Simulation summary

| crystal | symmetry | system | method | remark | volume [A^3/atom] | observed |
|---|---|---|---|---|---|---|
| NpNi2Si2 | I4/mmm | - | DFT (r2SCAN) | doubtful: the cell isn't fully relaxed | 14.9 | - |
| Co₂MgF₆ | #162 | - | DFT (PBEsol) | - | 11.0 | - |
| LaSi₃ | #221 | - | DFT (PBEsol) | - | 19.1 | - |
| Ta5Nb2 | I4/mmm | - | DFT (r2SCAN) | - | 18.1 | - |
| Ga₂Pd₅Sr | #71 | -1.2% biaxial strain parallel to (100) | DFT (r2SCAN) | - | 17.7 | - |
| Pd7PbSb2 | Fmmm | - | DFT (r2SCAN) | - | 18.3 | - |
| galena (PbS) | Fm-3m | - | DFT (PBEsol) | - | 25.7 | volume = 26.06 Å³/atom (250 K, diffraction) |
| elemental selenium | #63 | - | rev-vdW-DF2 | - | 29.1 | Se (P21/c): volume = 29.81 Å³/atom (299 K, diffraction) |
| BiSc₂S | #166 | - | DFT (PBEsol) | - | 21.1 | - |
| In2Si2O7 | C2/m | at 3 GPa | vdW-DF-cx | - | 12.0 | In2Si2O7 (C2/m) at ambient pressure: volume = 11.89 Å³/atom (300 K, diffraction) |
| C₁₂H₄F₄Cl₂O₂ | #2 | - | r²SCAN+D3(BJ) | - | 12.3 | - |
| Sc₂CoO | #166 | uniaxial strain ∥ [0001]: -3% | DFT (PBEsol) | - | 13.1 | - |
| Pb₂Sn₃Si₃ | #156 | at p = 2 GPa | MS2 | - | 29.4 | - |
| Sc₄GeSe₃ | #69 | - | PET-OMAD-S (machine-learned potential) | - | 19.8 | - |
| IrBaCs₂O₄ | #119 | - | DFT (PBEsol) | not the ground state | 20.1 | - |
| Sn₅S₂Se₂Te | #160 | +0.8% biaxial strain parallel to (101̄0) | DFT (r2SCAN) | - | 27.9 | - |
| Co4Ni4N | I4/mmm | +2.4% uniaxial strain along [001] | SevenNet-l3i5 (machine-learned potential) | - | 10.5 | - |
| C5H3I2N | Fmm2 | - | rVV10 | - | 15.8 | volume = 16.30 Å³/atom (148 K, diffraction) |
| Al₄NiCoIr₂ | #123 | - | OFR2 | - | 12.4 | - |
| Hg₂SnMg₂S₅ | #160 | at p = 4 GPa | DFT (r2SCAN) | - | 19.4 | - |
| Zn₅Te₂SSe₂ | #1 | ordering with P1 symmetry, 61% of pairs unlike | Stillinger-Weber (force field) | - | 24.5 | - |
| PdGeS | #29 | -0.75% biaxial strain parallel to (010) | optPBE-vdW | - | 17.7 | - |
| alpha-carbon monoxide | - | at p = 2 GPa | vdW-DF2 | - | 16.8 | - |
| InAu₆Sr₂ | #225 | - | PET-MAD-S 1.6 (machine-learned potential) | - | 23.9 | - |